Simulation summary

We ran DFT (r2SCAN) on IrRh7 [Fm-3m, cubic] and found that its formation energy is 0.0 eV per atom.
We ran HISS on CoInSi [P21/m] (+3% biaxial strain in the (010) plane) (remark: without LO-TO splitting) and found that its highest zone-center phonon is 425 cm⁻¹.
When Ba3SnO4 [I4/mmm] is calculated with PET-MAD-S 1.6 (machine-learned potential) (remark: without LO-TO splitting), the highest zone-center phonon is 519 cm⁻¹.
We ran r2SCAN+D3(BJ) on SrLaNO [R3m, rhombohedral] and found that its volume is 18 Å³ per atom.
When TiMo2RuN4 [P-3m1, trigonal] is calculated with SevenNet-0 (machine-learned potential) (remark: doubtful: the cell is unstable against strain in DFT), the elastic constant C44 is 39.26 GPa, the Poisson's ratio (Hill average) is 0.399, the longitudinal speed of sound in a polycrystal is 7.604 km/s, the transverse speed of sound in a polycrystal is 3.124 km/s and the elastic Debye temperature is 484.6 K.
When Cu3SeS [R3, rhombohedral] is calculated with DFT (r2SCAN), the theoretical band gap is 0.0 eV.
When Ba4PbTeSe4 [I4/m] is calculated with PET-OMAD-S (machine-learned potential), the volume is 35 Å³ per atom.
We ran DFT (r2SCAN) on In2PSb [C2/m, monoclinic] and found that its density of states within about 0.2 eV of the Fermi level is 0.434 states/eV per atom and its mean Fermi velocity is 8.047 10⁵ m/s.
We ran hybrid DFT (HSE06) on EuB2 [I4/mmm] (remark: not the ground state) and found that its volume is 17 Å³ per atom.
We ran r2SCAN+D4+SOC on black P [Cmce] and found that its theoretical band gap is 0.0 eV. When it is measured, the band gap is 0.33 eV (black phosphorus (orthorhombic), 4.4 K, scanning tunneling spectroscopy).
We ran WC on BaSBr [Immm, orthorhombic] and found that its theoretical band gap is 2.3 eV.
We ran WC on Al7P2Sb5 [R3m, rhombohedral] (at the lattice parameters of Ga7P2Sb5) and found that its theoretical smallest direct gap is 0.274 eV.